Calculated properties

At the PBEsol level, monoclinic Ta2Nb3N5 (tantalum niobium nitride) (No. 12) (under 12 GPa) shows a density of states within about 0.2 eV of the Fermi energy of 0.363 states/eV per atom.
As measured, AuBr (I41/amd) has a volume of 27.85 Å³/atom (diffraction). At the PBE+D3 level, cubic aurous bromide (No. 216) shows an average volume per atom of 29 Å3/atom.
At the r2SCAN level, trigonal Ru2PtAg intermetallic (No. 156) (under 8 GPa) shows a volumetric change of -3.139 %.
Experimentally, SiC (P63mc) has a formation enthalpy of -65.2 kJ/mol, or -0.338 eV/atom (6H, 298 K). According to LAK, 6H-carborundum (No. 186) (remark: doubtful: it includes the strain energy of another functional's geometry) has a formation energy of -0.3 eV per atom.
At the r2SCAN level, Ta2NbW3 (Cmmm) (+1% biaxial strain in the (001) plane) shows an average volume per atom of 17 Å3/atom.
According to LAK, cubic HfZr3C4 (hafnium zirconium carbide) (No. 221) ([111] axis strained uniaxially by -2%) has a density of states within about 0.2 eV of the Fermi energy of 0.097 states/eV per atom.
At the MACE-MPA-0 (machine-learned potential) level, monoclinic CoPt2NiSi4 (cobalt platinum nickel silicide) (No. 6) ((010)-plane biaxial strain: -2%) shows an average volume per atom of 13 Å3/atom.
According to PET-OMat-S (machine-learned potential), cubic trimanganese silicide (No. 221) has a compression modulus of 106 GPa.
According to PET-OMAD-S (machine-learned potential), L12 Pt3Sn (No. 221) ((110)-plane biaxial strain: -1.5%) has a strain energy of 5.960 meV per atom and an average of the two in-plane principal stresses (tension taken as positive) of -3.806 GPa.
Experimentally, unstrained Te (trigonal, P3121) has a highest zone-centre phonon of 140 cm⁻¹ (300 K, Raman scattering). According to PBE+D3(BJ), t-tellurium ([11-20] axis strained uniaxially by +2%) (remark: without LO-TO splitting) has a highest optical phonon frequency at Γ of 128 cm^-1.
In experiments on unstrained ZnO (wurtzite, P63mc), the electronic permittivity is 3.74. According to PBE, rock-salt zinc monoxide ((111)-plane biaxial strain: +1%) has a min. optical phonon freq. at Γ (imag. as negative) of 194.5 cm^-1 and a mean clamped-ion dielectric constant of 5.617.
At the r2SCAN level, monoclinic Sn2SeTe (No. 8) shows a crystal density of 6.024 g/cm^3, an average nearest-neighbor distance ⟨dNN⟩ of 2.906 Å, a lattice parameter a of 15.04 Å, a lattice constant b of 4.372 Å, a lattice parameter c of 12.60 Å and a conventional unit-cell parameter β of 117.6 degrees.
According to r2SCAN, tetragonal Y3Sn6N11 (yttrium tin nitride) (No. 100) (lattice fixed to that of Y3Ge6N11) has a calculated Eg (direct) of 1.241 eV.
According to PBEsol, orthorhombic Ag3Bi intermetallic (No. 25) has a min. optical phonon freq. at Γ (imag. as negative) of 60.24 cm^-1.
According to rev-vdW-DF2, rhombohedral GeSb2Se4 (No. 160) has an average volume per atom of 26 Å3/atom.
According to PBEsol, rhombohedral Mo4TiN5 (molybdenum titanium nitride) (No. 166) has a crystal density of 8.590 g/cm^3, an average nearest-neighbor distance ⟨dNN⟩ of 2.120 Å, a lattice parameter a of 2.897 Å, a lattice parameter c of 40.02 Å and a ⟨dNN⟩ (Mo site, 6-fold coordination) of 2.163 Å.